Simulation summary

- MoZrCaO6 in P312, No. 149: GGA-PBEsol (remark: without LO-TO splitting) highest-frequency Γ mode without LO–TO splitting 742 cm^-1
- CoSrOTe in Cmcm, No. 63: GGA-PBEsol (remark: without LO-TO splitting) highest-frequency Γ mode without LO–TO splitting 597 cm^-1
- HgZnI4 in P-4m2, No. 115, -0.8% uniaxial strain parallel to [100]: PBE+D3(BJ) (remark: without LO-TO splitting) highest-frequency Γ mode without LO–TO splitting 197 cm^-1
- MoSeTe, ultrathin sheet: SevenNet-0 (machine-learned potential) (remark: without LO-TO splitting) highest-frequency Γ mode without LO–TO splitting 281 cm^-1
- zinc-blende ZnS, -2% (111) biaxial strain: WC (remark: without LO-TO splitting) highest-frequency Γ mode without LO–TO splitting 303 cm^-1; vs experimental value: unstrained ZnS (F-43m): highest zone-centre phonon = 276.9 cm⁻¹ (inelastic neutron scattering at room temperature)
- Ga2SeS in P-6m2, No. 187: PBE+D3(BJ) (remark: without LO-TO splitting) highest-frequency Γ mode without LO–TO splitting 341 cm^-1; vs experimental value: GaSe0.5S0.5 (alloy, layered hexagonal, P63/mmc): highest zone-centre phonon = 340 cm⁻¹ (Raman spectroscopy)
- Sn2PbSrO6 in Pmm2, No. 25: MACE-MPA-0 (machine-learned potential) (remark: without LO-TO splitting) highest-frequency Γ mode without LO–TO splitting 694 cm^-1
- Rb2Cs2Cl3Br in P4mm, No. 99, under biaxial strain of +1.6% in the (100) plane, other dimensions fixed: GGA-PBE (remark: without LO-TO splitting) highest-frequency Γ mode without LO–TO splitting 123 cm^-1